Computed values

HSE06@PBE predicts that Mg2HfSiO6 (space group R3) (+2.4% uniaxial strain along [0001], other dimensions held) has a calculated smallest valence-to-conduction band gap at the same k-point of 6.563 eV.
MACE-MPA-0 (machine-learned potential) gives TaY₂AsO₈ (space group Cm) a lowest Γ-point phonon frequency excluding acoustic modes (imaginary reported as negative) of 91.71 cm⁻¹.
When unstrained CuAlO2 (delafossite, R-3m) is measured, the highest zone-centre phonon is 767 cm⁻¹ (powder, Raman spectroscopy). GGA-PBEsol predicts that cuprous aluminate (space group R-3m) (at the lattice parameters of CuRhO₂) (remark: without LO-TO splitting) has a highest optical phonon frequency at Γ of 662 cm⁻¹.
GW (G0W0 from PBE) gives SnMg₂GeO₆ (space group R3) a calculated bandgap energy of 5.38 eV.